DFT results

V2MgS6 (No. 12), +3% biaxial strain in the (001) plane, other dimensions held; PET-OMAD-S (machine-learned potential); total energy per atom referenced to zero strain: 9.266 meV/atom; mean in-plane stress σ∥ (positive = tensile): 1.845 GPa
Ruddlesden-Popper Zn2K3F7, +2.4% biaxial strain in the (100) plane, other dimensions held; PBEsol; total energy per atom referenced to zero strain: 6.458 meV/atom; mean in-plane stress σ∥ (positive = tensile): 2.729 GPa
chalcopyrite GaAgSe2; DD-r²SCANH; calculated minimum vertical band gap: 1.555 eV [experiment: band gap 1.83 eV (direct)]
BeCsBr3 (No. 36); PBEsol; electron band mass: 0.34 mₑ
Bi2SnSr2 (No. 36); PBEsol; E_form: -0.7 eV per atom
Ru3TiAl2 (P-3m1); r2SCAN; bulk modulus: 227 GPa
ordered ReAs1.5P2.5 (No. 1); PBEsol (remark: without LO-TO splitting); highest optical phonon frequency at Γ: 481 cm⁻¹
TaCuIr2 (No. 225); PBEsol; density of states within about 0.2 eV of the Fermi energy: 0.202 states/eV per atom; ⟨vF⟩: 4.211 10⁵ m/s; polycrystalline shear modulus in the Voigt-Reuss-Hill approximation: 61.27 GPa; Young's modulus E in the Hill approximation: 171.6 GPa; elastic constant C11: 298.9 GPa; elastic constant C12: 281.4 GPa
beta-Ga2O3 (No. 12); PET-OMAD-S (machine-learned potential); mean atomic volume: 11 Å³/atom [experiment: volume 10.44 Å³/atom (273 K, diffraction)]
Al8AgTi2 (No. 123); SevenNet-0 (machine-learned potential); E_form: -0.3 eV per atom
TaW2Ru (C2/m); LDA; mean atomic volume: 15 Å³/atom
C3Si4Ge7 (No. 160); r²SCAN+SOC; density of states within about 0.4 eV of the Fermi energy: 0.064 states/eV per atom
ZrHf2N2 (No. 166); optB86b-vdW; density of states within about 0.2 eV of the Fermi energy: 0.372 states/eV per atom
Hf3TiCN3 (Pmmm); HSE06; density of states within about 0.2 eV of the Fermi energy: 0.292 states/eV per atom; polycrystalline shear modulus in the Voigt-Reuss-Hill approximation: 190.5 GPa; Young's modulus E in the Hill approximation: 464.2 GPa; Poisson's ratio from the Hill-averaged bulk and shear moduli: 0.218; polycrystalline longitudinal elastic wave velocity vl: 6.723 km/s; transverse acoustic velocity vT in polycrystalline form: 4.035 km/s
Zn2AgZr3 (No. 123), +0.8% biaxial strain in the (001) plane; HSE06; mean atomic volume: 19 Å³/atom
Pd2Mn3 (No. 123); PBEsol (remark: not the ground state; doubtful; without LO-TO splitting); highest optical phonon frequency at Γ: 247 cm⁻¹